Computed values

Compound, Space group, System, Method, Remark, Result, measured
orthorhombic ordered Ga0.5Al0.5Sb0.5As0.5, "I212121, #24", -, r²SCAN, -, calculated band gap E_g 0.95 eV, -
tetragonal InSb (indium antimonide), "P4/nmm, #129", "two-dimensional structure, 2L", GGA-PBE, -, work function φ 4.63 eV, InSb (F-43m): work function = 4.62 eV
Ga2Al2SiO8, C2/m, "(001) surface, 14.9 Å film", GGA-PBEsol, -, E_surf 1.59 J/m^2, -
NaBi, P4/mmm, "(110) surface, 7.3 Å film", GGA-PBE, -, calculated band gap E_g 0.00 eV, "bulk NaBi (P4/mmm): band gap = 0 eV (a metal, no gap)"
TaGe2, -, "(0001) film, about 9 Å thick, with Al for the outermost Ge", WC, -, calculated band gap E_g 0.00 eV, -
orthorhombic AgTlTe(010) surface, "Pnma, #62", d_slab = 4.9 Å, HSE06@PBE, "doubtful: the cells may differ in a second way, such as a distortion that only some of them made, so their differences needn't come from the stated change", calculated minimum vertical band gap 1.103 eV, -
rhombohedral Zr5Be, "R32, #155", -, GGA-PBE, -, crystallographic density D_x 6.091 g/cm3; average distance from each atom to its closest neighbor 2.995 Å; cell parameter a 5.499 Å; lattice parameter c 14.53 Å; average distance between Be and its 12 nearest neighbours 3.070 Å; average distance between Zr and its 12 nearest neighbours 3.135 Å, -
trigonal ordered Mg0.5Zn0.5O(11-20) surface, "P3m1, #156", d_slab = 9.9 Å, GGA-PBE, -, E_surf 1.10 J/m^2, -